DFT results

HSE06 gives Li<sub>2</sub>GeAs<sub>2</sub> (C2/c, No. 15) a calculated min. direct gap of 0.99 eV.
r2SCAN predicts that CaYNiSi2 (C2/m) has a volume of 19.5 Å³/atom.
r2SCAN+U gives PdFeLi<sub>3</sub>O<sub>5</sub> (C2/m, No. 12) a formation enthalpy of -1.64 eV/atom.
r2SCAN+rVV10 gives MnLi<sub>2</sub>F<sub>5</sub> (P-1, No. 2) a volume of 10.3 Å³/atom. Measurements on MnLi2F5 (C2/c) find a volume of 10.62 Å³/atom (diffraction).
r2SCAN+rVV10 gives AuLaSb<sub>2</sub> (P4/nmm, No. 129) a volume of 26.1 Å³/atom. When it is measured, the volume is 25.66 Å³/atom (diffraction).
PBE gives Cs3AcI6 (P21/c) a formation enthalpy of -1.60 eV/atom.
r2SCAN+rVV10 predicts that LiI<sub>7</sub>O<sub>18</sub> (P3, No. 143) has a formation enthalpy of -0.40 eV/atom.
r2SCAN predicts that Pb<sub>3</sub>Rh<sub>3</sub>Cs (R-3m, No. 166) has a formation enthalpy of 0.13 eV/atom.